Computed values

rock-salt CaO in Fm-3m, +3% biaxial strain in the (001) plane
functional: rigid-ion Morse (force field)
mean atomic volume: 14 A^3/atom
measured: unstrained CaO (Fm-3m): volume 13.95 Å³/atom (298 K, diffraction)

FeVHo2O6 in P21/c
functional: PBE+U
mean atomic volume: 12 A^3/atom

TaNbTe4 in P-6m2, -1% biaxial strain in the (0001) plane
functional: rev-vdW-DF2
mean atomic volume: 26 A^3/atom

Ba2CaTeO6 in Fm-3m
functional: PET-OMat-S (machine-learned potential)
mean atomic volume: 15 A^3/atom

WSnSe4 in P2/m
functional: LDA
mean atomic volume: 23 A^3/atom

Sn9Si7 in Cmm2, ε_biax = +0.8% in the (001) plane
functional: PBEsol
mean atomic volume: 28 A^3/atom

gupeiite (Fe3Si)
functional: r²SCAN
remark: doubtful
mean atomic volume: 11 A^3/atom
measured: volume 11.24 Å³/atom (diffraction)

Ba2LaNbO6 in C2/m, -3.6% biaxial strain in the (001) plane
functional: PBEsol
mean atomic volume: 15 A^3/atom
measured: unstrained Ba2LaNbO6 (C2/m): volume 15.61 Å³/atom (300 K, diffraction)